1. O5 Sb2 Zr1 in Cmc21, orthorhombic: LC-ωPBE calculated minimum vertical band gap 8.738 eV
2. orthorhombic beryllium silicon nitride, under 2.5 GPa: PBEsol calculated minimum vertical band gap 5.109 eV
3. KLuPo2 in P63/mmc: HSE06 calculated minimum vertical band gap 2.074 eV
4. GaAl2N3 in P63mc: PBEsol+D3 calculated minimum vertical band gap 3.295 eV [measured: GaAl2N3 (alloy, P63mc): band gap 4.87 eV (film, optical transmittance and reflectance)]
5. Bi2 O1 S2 in Ibam, orthorhombic, sheared by +3% between the [100] and [001] axes: HISS+SOC calculated minimum vertical band gap 2.073 eV [measured: Bi2 O1 S2 (P4/nmm): optical gap 0.99 eV (from a Tauc plot that assumes a direct transition, at an unstated temperature, by diffuse reflectance, on a powder)]
6. wurtzite indium phosphide: B3PW91 calculated minimum vertical band gap 1.641 eV [measured: InP (P63mc): band gap 1.42 eV (nanostructure, 300 K, photoluminescence)]
7. Cs3 Cu1 Rb2 Sb2 in R-3m, rhombohedral, sheared by +1.5% between the [0001] and [11-20] axes: vdW-DF3-opt1 calculated minimum vertical band gap 1.133 eV
8. C1 O1 Ru2 in R3m, rhombohedral: r²SCAN calculated minimum vertical band gap 0.494 eV
9. Cu1 Li1 Na1 P1 S4 in I-4, tetragonal, biaxial ε∥ = -0.8%, (001) plane: MGGAC calculated minimum vertical band gap 2.622 eV
10. AlN in F-43m, +4.5% uniaxial strain along [001], other dimensions held: evGW@r²SCAN calculated minimum vertical band gap 6.225 eV [measured: AlN (F-43m): smallest direct gap 5.93 eV (film, spectroscopic ellipsometry)]
11. Ag2 Ca1 Cl6 Pb1 in R3, rhombohedral: vdW-DF3-opt2 calculated minimum vertical band gap 2.811 eV
12. MgBi2Te4 in R-3m, +1.2% shear strain between [0001] and [1-100]: HSE06+D3(BJ) calculated minimum vertical band gap 0.974 eV, strain energy per atom 0.474 meV/atom, shear stress 0.429 GPa
13. Ca4 N1 Sb1 Te1 in Cmcm, orthorhombic: SOGGA11 calculated minimum vertical band gap 1.196 eV
14. antimony telluride in P21/m, monoclinic: HISS calculated minimum vertical band gap 0.758 eV
15. Ge1 Si1 in P3m1, trigonal: B3LYP calculated minimum vertical band gap 1.725 eV
16. Cs2 Li1 Sb1 in F-43m, cubic: rev-vdW-DF2 calculated minimum vertical band gap 1.001 eV
17. Ca1 In2 O6 Ti1 in R3, rhombohedral, under 9 GPa: HSE06 calculated minimum vertical band gap 4.678 eV
18. Al1 B1 Cu2 S4 in I-4, tetragonal: optB88-vdW calculated minimum vertical band gap 2.054 eV
19. CsZnBiF6 in P312, -0.5% biaxial strain in the (10-10) plane: evGW0@PBEsol calculated minimum vertical band gap 8.075 eV
20. Br6 Pd1 Tl2 in Fm-3m, cubic: PBEsol calculated minimum vertical band gap 0.250 eV
21. KNO2 in C2: DD-r²SCANH calculated minimum vertical band gap 7.864 eV
22. K1 Rb3 Se2 in P-4m2, tetragonal: HSEsol calculated minimum vertical band gap 2.642 eV
23. Mg1 O2 Zn1 in R-3m, rhombohedral, +1.6% uniaxial deformation along [0001]: PBEsol+U calculated minimum vertical band gap 2.758 eV [measured: Mg1 O2 Zn1 (alloy, P63mc): band gap 4.5 eV (film)]
24. As7 P5 Ru3 in P1, triclinic, +3% uniaxial deformation along [010]: r²SCAN calculated minimum vertical band gap 1.214 eV
25. cesium lead bromide in R-3c, rhombohedral, (0001)-plane biaxial strain: +3%, cell clamped out of plane: LDA calculated minimum vertical band gap 1.596 eV
26. Cd1 Hg3 S5 Zn1 in R3m, rhombohedral, under 2 GPa: r²SCAN calculated minimum vertical band gap 0.380 eV
27. As3 Ga3 In1 Sb1 in Amm2, orthorhombic, under 0.5 GPa: M06 calculated minimum vertical band gap 1.120 eV
28. Cd1 Mg1 P4 Si2 in I-4, tetragonal: TASK calculated minimum vertical band gap 2.246 eV
29. Ba2Te2SeS in P1, +1.2% biaxial strain in the (001) plane: MS0 calculated minimum vertical band gap 0.478 eV
30. K2 Pt1 Se2 in Cmc21, orthorhombic: PBE0-1/3+SOC calculated minimum vertical band gap 3.796 eV
31. lanthanum(III) selenide in R-3c, rhombohedral: DD-RSH-CAM calculated minimum vertical band gap 3.603 eV [measured: La2Se3 (I-43d): band gap 2.3 eV]
32. K1 Lu1 O2 in R-3m, rhombohedral: optB88-vdW calculated minimum vertical band gap 3.842 eV